According to AM05, Zr3N4 [R-3m] has a volume of 12.0 Å³/atom. When Zr3N4 (I-43d) is measured, the volume is 10.94 Å³/atom (diffraction).
At the DFT-PBEsol level, Ni2ZnSb [Fm-3m] shows a volume of 13.5 Å³/atom.
According to LAK, Al3GaN3P [Amm2] has a volume of 13.0 Å³/atom.
According to r²SCAN+SOC, Cu2YLa [Fm-3m] has a volume of 22.6 Å³/atom.
According to hybrid DFT (HSE06), Al3CuSc2 [P-6m2] has a volume of 17.8 Å³/atom.
At the MACE-MPA-0 (machine-learned potential) level, In5Ge [Cmmm] (remark: doubtful: it relaxed to a cell whose proportions differ from the given one's by over 8%) shows a volume of 25.9 Å³/atom.
According to TPSS, LiRbO [P4/nmm] (remark: doubtful: it relaxed to a cell whose proportions differ from the given one's by over 8%) has a volume of 20.2 Å³/atom. When LiRbO (Pnma) is measured, the volume is 17.11 Å³/atom (diffraction).
According to AM05, Ga2AuLa [R-3m] (-3% (0001) biaxial strain) has a volume of 20.9 Å³/atom.
At the DFT-PBEsol level, V2NbTa3C6 [P4mm] shows a volume of 10.3 Å³/atom.
According to DFT-PBEsol, GaInCu2S4 [I-4] has a volume of 19.5 Å³/atom.
According to DFT-PBEsol, SnZrO4 [C2/m] has a volume of 14.5 Å³/atom.
At the SCAN level, Al3P2As [I-4m2] shows a volume of 21.2 Å³/atom.
At the DFT (r2SCAN) level, Ag2O [Pnma] shows a volume of 14.4 Å³/atom. Experiment gives Ag2O (Pn-3m) a volume of 17.50 Å³/atom (diffraction).
According to DFT-PBEsol, RbKSb2S4 [C2] (-0.8% biaxial strain in the (001) plane) has a volume of 30.0 Å³/atom.
At the r²SCAN-L level, Zn3Zr4Nb [P4/mmm] shows a volume of 19.0 Å³/atom.
At the optB88-vdW level, Sr2CdSb2 [Cmc21] shows a volume of 34.5 Å³/atom.
According to BEEF-vdW, Nb2SSe3 [P3m1] has a volume of 22.7 Å³/atom.
At the hybrid DFT (HSE06) level, AlGa3SbAs3 [Pm] shows a volume of 24.4 Å³/atom.
At the DFT (r2SCAN) level, Fr3At2IBr3Cl3 [Cm] shows a volume of 40.8 Å³/atom.
According to DFT-PBEsol, Ni2CoFe [P4/mmm] has a volume of 10.6 Å³/atom.
According to DFT (r2SCAN), MgCa2N2 [C2/m] (+1% (001) biaxial strain) has a volume of 17.6 Å³/atom.
At the DFT (r2SCAN) level, CrAlGa3 [R-3m] shows a volume of 17.7 Å³/atom.
At the DFT-PBEsol level, Au3VSe4 [P-43m] shows a volume of 26.3 Å³/atom.
At the MACE-MPA-0 (machine-learned potential) level, ordered Sn0.625Si0.375 [Pm] shows a volume of 29.1 Å³/atom.
At the TM level, AlNbC [P4/nmm] shows a volume of 12.9 Å³/atom.
According to DFT-PBEsol, BeK2Cs2As2 [R-3m] has a volume of 37.8 Å³/atom.
According to DFT (LDA), Te4Sb3AsI4 [Cm] has a volume of 33.5 Å³/atom.
According to DFT-PBEsol, AlInLi2SeS3 [P1] has a volume of 21.7 Å³/atom.
According to DFT (r2SCAN), IrN2 [P21/c] (-1.2% biaxial strain in the (010) plane) has a volume of 9.0 Å³/atom.
At the MS2 level, NaBeP [P-6m2] shows a volume of 17.2 Å³/atom.
According to SevenNet-l3i5 (machine-learned potential), BiLaCa2O6 [R-3] has a volume of 15.8 Å³/atom.
At the r²SCAN+D4 level, Ga2S2Te [I41md] shows a volume of 25.4 Å³/atom.